First-principles data

| Formula | Symmetry | Case | Method | Remark | Result | measured |
|---|---|---|---|---|---|---|
| trigonal S2SeZn3 | P3m1, trigonal | - | Stillinger-Weber (force field) | - | V/N 20.9 Å^3/atom | - |
| Al2ScInN4 | P2/m | - | AM05 | doubtful | directionally averaged hole effective mass (harmonic mean) 0.551 mₑ | - |
| hexagonal molybdenum monocarbide | P6_3/mmc, hexagonal | in the MoN lattice | GGA-PBEsol | - | density of electronic states g(E) within roughly 0.4 eV on either side of the Fermi level 0.341 states/eV per atom | - |
| orthorhombic HfNi4Si4Zr | Cmmm, orthorhombic | - | MACE-MPA-0 (machine-learned potential) | - | V/N 13.7 Å^3/atom | - |
| trigonal selenium | P3_121, trigonal | ε_biax = -1.5% in the (0001) plane | HSE | - | theoretical Eg (direct) 1.011 eV | unstrained Se (P3221): smallest direct gap 1.95 eV (at an unstated temperature) |
| monoclinic Al2B3N3P2 | Cm, monoclinic | at 5 GPa | r²SCAN | - | directionally averaged hole effective mass (harmonic mean) 0.433 mₑ | - |
| Zn2InAl3O8 | R-3m | +1.2% shear strain between [1-100] and [0001] | PBE+D3(BJ) | doubtful | directionally averaged hole effective mass (harmonic mean) 1.749 mₑ | - |
| Ag3Sb | Pmm2 | -1% uniaxial strain along [001] | r²SCAN | - | density of electronic states g(E) within roughly 0.2 eV on either side of the Fermi level 0.276 states/eV per atom; average electron speed at the Fermi level 9.531 10⁵ m/s; E_strain 0.269 meV atom⁻¹; uniaxial stress (+ tensile, − compressive) -0.452 GPa | - |
| tetragonal Al2As2GaP | I-4m2, tetragonal | - | GGA-PBE | - | lowest zone-center optical phonon frequency (negative if imaginary) 82.78 cm⁻¹; relative permittivity εr (electronic contribution, averaged over directions) 10.29; static refractive index n(0) averaged over directions 3.208 | - |
| In7Sb | P-6m2 | - | GGA-PBEsol | doubtful | density of electronic states g(E) within roughly 0.2 eV on either side of the Fermi level 0.512 states/eV per atom | - |
| monoclinic HfPtS4 | P2/m, monoclinic | ε_[001] = -3%, uniaxial | revTPSS | - | directionally averaged hole effective mass (harmonic mean) 0.498 mₑ | - |
| rhombohedral CdHgSeTe | R3m, rhombohedral | ε_biax = +3% in the (0001) plane | PBE+D3(BJ) | - | lowest zone-center optical phonon frequency (negative if imaginary) 22.06 cm⁻¹ | - |
| tetragonal GeMg2N4Si | I-4, tetragonal | at 10 GPa | GW (G0W0 from PBE) | - | theoretical bandgap 4.91 eV | - |
| Sm-123 (samarium barium copper oxide) | - | ε_biax = +2.4% in the (001) plane | GGA-PBEsol | - | a-axis lattice constant 3.894 Å; b 3.968 Å; lattice parameter c 11.31 Å; calculated density 6.914 g/cm3; average nearest-neighbor distance ⟨dNN⟩ 2.106 Å; shortest Ba nearest-neighbour distance 2.786 Å | Ba2SmCu3O7 (Pmmm): a = 3.85, b = 3.906, c = 11.734 Å (diffraction, on the paper's own axes) |
| trigonal MoNbW | P3m1, trigonal | ε_biax = -1% in the (0001) plane | GGA-PBE | - | average electron speed at the Fermi level 7.705 10⁵ m/s | - |
| ZrWTi2N4 | P-3m1 | - | PET-OMat-S (machine-learned potential) | - | shear modulus (VRH average) 150.9 GPa; E_Hill 380.4 GPa; C11 424.6 GPa; C12 125.8 GPa; C13 194.0 GPa; C33 543.3 GPa | - |
| cubic chromium disilicide | Fm-3m, cubic | - | PW91 | - | density of electronic states g(E) within roughly 0.2 eV on either side of the Fermi level 0.508 states/eV per atom; average electron speed at the Fermi level 5.951 10⁵ m/s; spin polarisation near the Fermi level -2.15 %; largest local spin magnetic moment μ_spin 2.606 Bohr magnetons; relative energy vs. the P6422 polymorph 483.9 meV atom⁻¹ | - |
| Cs2CdZnO3 | Pc | - | SevenNet-l3i5+D3(BJ) (machine-learned potential) | - | shear modulus (VRH average) 23.09 GPa; E_Hill 61.38 GPa | - |
| tetragonal Hf2O9Sr3Ta | P4/mmm, tetragonal | - | r²SCAN | - | calculated density 7.684 g/cm3; average nearest-neighbor distance ⟨dNN⟩ 2.202 Å; a-axis lattice constant 4.078 Å; lattice parameter c 12.28 Å; average Ta-site bond length (6 nearest neighbors) 2.031 Å | - |
| orthorhombic GeNi2Si | Pmc2_1, orthorhombic | ε_biax = -1.2% in the (001) plane | MACE-MPA-0 (machine-learned potential) | - | V/N 12.7 Å^3/atom | - |
| defect chalcopyrite Al2HgSe4 | - | ε_biax = +3% in the (110) plane | GGA-PBEsol | - | lattice parameter c 11.11 Å; calculated density 5.123 g/cm3; average nearest-neighbor distance ⟨dNN⟩ 2.454 Å; shortest Se nearest-neighbour distance 2.413 Å; distance from selenium to the furthest atom in its first coordination sphere 2.689 Å; out-of-plane strain normal to (110) -1.762 % | Al2HgSe4 (spinel, Fd-3m): density 6.06 g/cm³ (metastable high-pressure phase, X-ray density); unstrained Al2HgSe4 (I-4): a = 5.7, c = 10.7 Å |
| orthorhombic Ag3AuGaIn3 | Amm2, orthorhombic | -3% equibiaxial strain in (010), other strain components zero | AM05 | - | theoretical bandgap 0.00 eV | - |
| Bi2O2Se | I4/mmm | - | GGA-PBEsol | - | B0 88 GPa | - |
| monoclinic B3InN2P2 | P2_1/m, monoclinic | - | PBE+D3(BJ) | - | average In-site bond length (3 nearest neighbors) 2.095 Å | - |